Calculated properties

trigonal GaCs₂AgF₆ [P3̄m1] / r2SCAN+SOC / V/N 20 Å^3/atom
hexagonal boron bromide [P6₃/m], pressure: 2 GPa / PBEsol+D3 / V/N 25 Å^3/atom; vs experiment: BBr3 (P63/m) at ambient pressure: volume 30.65 Å³/atom (diffraction)
cubic YAl₂Sr [Fm3̄m] / LDA / V/N 25 Å^3/atom
rhombohedral scandium sesquitelluride [R3̄] / r2SCAN / V/N 31 Å^3/atom; vs experiment: Sc2Te3 (Fddd): volume 29.41 Å³/atom (298 K, diffraction)
HfTiMoNi [F-43m] / r2SCAN / V/N 16 Å^3/atom
rhombohedral CdThNAs [R3̄m], uniaxial [112̄0] strain of -0.75% / PBEsol / V/N 20 Å^3/atom
cubic Cs₄ClBr₃ [Pm3̄m] / HSE06 / V/N 48 Å^3/atom
monoclinic TiZrSe₄ [P2/m] / r2SCAN+D3(BJ) / V/N 24 Å^3/atom; vs experiment: volume 23.13 Å³/atom (diffraction)
hexagonal Ca₃BBiO₃ [P6₃/mmc] / MACE-MPA-0+D3(BJ) (machine-learned potential) / V/N 18 Å^3/atom
orthorhombic ZnAg₄ [Immm] / PBEsol / V/N 16 Å^3/atom
α′-Ag3In [Pm-3m], +0.5% uniaxial strain along [111] / BEEF-vdW (remark: doubtful: the k-mesh, or the interpolation on it, may be too coarse) / V/N 20 Å^3/atom; vs experiment: unstrained Ag3In (Pm-3m): volume 17.79 Å³/atom (diffraction)
tetragonal Al₂ZnTi₃ [P4/mmm] / HSE06 / V/N 16 Å^3/atom
tetragonal HgCd₂MgTe₄ [P4̄2m], pressure: 1 GPa / HISS / V/N 34 Å^3/atom
monoclinic Zn₂YLaCa₂ [Pm] / SevenNet-0 (machine-learned potential) / V/N 29 Å^3/atom
Sr2AgCuS4 [C2/m] / PBEsol / V/N 23 Å^3/atom
cubic tantalum metal [Im3̄m], uniaxial [001] strain of +2% / LDA / V/N 17 Å^3/atom; vs experiment: unstrained Ta (Im-3m): volume 18.01 Å³/atom (diffraction)
trigonal Ga₂Cd₃ [P3̄m1] / LDA / V/N 21 Å^3/atom
tetragonal lithia [P4₂/mnm], ε_biax = +2% in the (001) plane / r2SCAN / V/N 10 Å^3/atom; vs experiment: unstrained Li2O (Fm-3m): volume 8.19 Å³/atom (diffraction)
Ca2HgF6 [Immm] / LDA / V/N 13 Å^3/atom
rhombohedral Ga₂BaAs₂O₇ [R32] / MACE-MPA-0 (machine-learned potential) / V/N 18 Å^3/atom
orthorhombic Ga₆CuCdCa₂ [C222] / PBEsol / V/N 19 Å^3/atom
trigonal SnVS₂Se₂ [P3̄m1], ε_biax = +1% in the (0001) plane / r2SCAN+D3(BJ) / V/N 22 Å^3/atom
tetragonal BiInPt₂Ti₂ [I4̄2d] / PET-MAD-S 1.6+D3(BJ) (machine-learned potential) / V/N 20 Å^3/atom
orthorhombic HRhS₂ [Pmn2₁] / HSE06+D3 / V/N 16 Å^3/atom